Calculated properties

At the r2SCAN+rVV10 level, a (010) slab of BaPtNiAl₅ (No. 44) (film thickness 14.4 Å) (remark: doubtful: it includes the strain energy of another functional's geometry) shows a surface formation energy of 1.4 J m⁻². According to AM05, a (010) slab of CoNiGe₂ (No. 31) (film thickness 10.6 Å) has an electron work function of 4.4 eV. According to MACE-MPA-0 (machine-learned potential), SrPb₂Te₃ (No. 164) has a formation energy from the elements of -0.9 eV per atom. At the HISS level, tantalum(IV) sulfide (TaS₂) (No. 136) shows an average DOS within approximately ±0.4 eV of the Fermi level of 0.362 states/eV per atom. At the PBEsol level, Ta_Nb in Hf₂NbSb (No. 123) (1 out of 8) shows an average DOS within approximately ±0.4 eV of the Fermi level of 0.662 states/eV per atom. At the r2SCAN level, V_Al⁰ in YAlGe (No. 139) (vs. pure elements, 30 atoms/cell) shows a ΔEf of 0.2 eV. At the PBEsol level, BaMgGe (No. 63) shows a mean atomic volume of 30 A^3/atom. In experiments on BaMgGe (P4/nmm), the volume is 28.42 Å³/atom (diffraction). According to r2SCAN, Sc₃Pt₂Au (No. 123) has an average DOS within approximately ±0.4 eV of the Fermi level of 0.585 states/eV per atom. According to HSEsol, a (100) slab of Pt₄Ni₅ (~8 Å slab cut parallel to {110} of the cubic parent structure, with Cu occupying the outermost Ni sites) (remark: doubtful: the cells may be in different spin or electronic states, so their differences needn't come from the stated change) has an electron work function of 4.9 eV. According to HISS, Ga_Zn in La₂PdZn (No. 11) (1 out of 8) has an average DOS within approximately ±0.4 eV of the Fermi level of 0.699 states/eV per atom. At the PBEsol level, V₄Fe₅Al (No. 123) shows a mean atomic volume of 11 A^3/atom. At the r2SCAN level, a (100) slab of FeNbGe₂ (No. 129) (film thickness 7.2 Å) shows a net magnetic moment μ of 0.7 Bohr magnetons per atom. According to r2SCAN, the (11-20) surface of FrRuF6 (R-3m) (12.2 Å film) has a net magnetic moment μ of 0.4 Bohr magnetons per atom. According to PBEsol, Mo_Si (site 2 of 3) in TaSi₃C₄ (No. 156) (1 out of 12) has an average DOS within approximately ±0.4 eV of the Fermi level of 0.327 states/eV per atom. At the HISS level, the (010) surface of SrLa5Au6 (Cmmm) (7.9 Å film) shows a computed bandgap of 0.0 eV. At the r2SCAN level, Ga₄PAs₂Sb (No. 82) shows a hole eff. mass (directional harmonic avg.) of 0.131 m₀. According to r2SCAN, CuAg₃Pb₂Te₆ (No. 1) has a formation energy from the elements of -0.1 eV per atom. At the HSEsol level, yttrium orthoaluminate (YAlO₃) (No. 26) shows a computed minimum vertical band gap of 6.008 eV. According to HSE06, a (101) slab of BaAl₂Si₂ (No. 139) (film thickness 8.0 Å) has an electron work function of 4.1 eV. At the PBEsol+DMFT level, As_Cr in cubic chromium mononitride (1 out of 16) (remark: not the ground state) shows a long-time d-shell moment in the paramagnet (maximum over sites) of 2.877 μ_B and a largest instantaneous d-shell moment m_inst of 3.105 μ_B. At the rVV10 level, a sheet of SnZnSSe (P3m1) (1 layer) shows a cleavage energy of 0.3 J m⁻². According to PBEsol, Sb_Ga⁰ (site 4 of 7) in Ga₇As₃Sb₄ (No. 8) (periodic cell with 42 atoms) (remark: doubtful) has a total magnetic moment per cell of 0.250 μ_B and a largest local magnetic moment (spin contribution) of 0.039 μ_B. According to PBEsol, V_Ni⁰ in Ni₂Al₉ (No. 14) (44-atom supercell, Al-rich conditions) has a ΔEf of 0.6 eV. At the PET-OMAD-S (machine-learned potential) level, TiTa₂Ge₆ (No. 21) shows a formation energy from the elements of -0.4 eV per atom. At the r2SCAN level, IrRh (No. 59) shows an a-axis length of 2.699 Å, a cell length b of 3.823 Å and a c of 5.406 Å. At the HSE06 level, Al substituting for Pb in PbO2 (Pnma) (1 in 8) shows an average DOS within approximately ±0.4 eV of the Fermi level of 0.420 states/eV per atom. According to r2SCAN, a (100) slab of La₂GeS₅ (No. 55) (film thickness 7.7 Å) has a surface formation energy of 0.4 J m⁻². At the r2SCAN level, MgBe₂Hg₉S₆Te₆ (No. 8) shows a formation energy referenced to the R3m phases of BeHg₃S₂Te₂ and MgHg₃S₂Te₂ of -5.817 meV per atom. At the PBEsol level, La8Sb2Se5S (Cm) (far pair) shows an average DOS within approximately ±0.4 eV of the Fermi level of 0.568 states/eV per atom and an E(pair) − E(isolated defects) of 0.033 eV. At the PBEsol level, Ru2CoCu4Al (R3m) shows an average DOS within approximately ±0.4 eV of the Fermi level of 0.784 states/eV per atom, a spin polarization near EF of -14.57 % and a largest local magnetic moment (spin contribution) of 1.586 μ_B. According to HSE06, Ca₄LaY₃Te₇S (No. 8) (large pair separation) (remark: doubtful: it includes the strain energy of another functional's geometry) has an E(pair) − E(isolated defects) of 0.060 eV. According to PBEsol, the (0001) surface of Nb2W5 (R-3m) (19.3 Å film) has an electron work function of 4.3 eV.